First-principles data

Calculations on monoclinic CsHSO4 with HSE06@PBE yield a theoretical smallest direct gap of 7.567 eV.
Calculations on HfGe$_{2}$SiO$_{8}$ (space group Cmmm, #65) with HSE06@PBE yield a theoretical smallest direct gap of 4.160 eV.
With HSE06, we obtain for SiO$_{2}$ (space group Cmcm, #63) a theoretical smallest direct gap of 7.234 eV. Experimentally, SiO2 (P42/mnm) has an optical gap of 8.75 eV (single crystal, 290 K, optical absorption threshold).
With PBEsol, we obtain for a 2D form of BiCl$_{3}$ a theoretical smallest direct gap of 3.361 eV.
Calculations on SnZrO$_{3}$ (space group Pm$\bar{3}$m, #221) (starting symmetry: Pmmm) with RPBE yield a theoretical smallest direct gap of 1.839 eV.
With r²SCAN, we obtain for GaAl$_{2}$InO$_{6}$ (space group Cm, #8) (+2% (001) biaxial strain) a theoretical smallest direct gap of 2.647 eV.
With PBEsol+D3, we obtain for AlBN$_{2}$ (space group Pmm2, #25) (P = 1 GPa) a theoretical smallest direct gap of 2.424 eV.
With r²SCAN, we obtain for ordered Sn$_{0.5}$Ge$_{0.5}$S (space group Cm, #8) (-0.75% (001) biaxial strain) (remark: doubtful: it relaxed to a cell whose proportions differ from the given one's by over 8%) a theoretical smallest direct gap of 0.386 eV.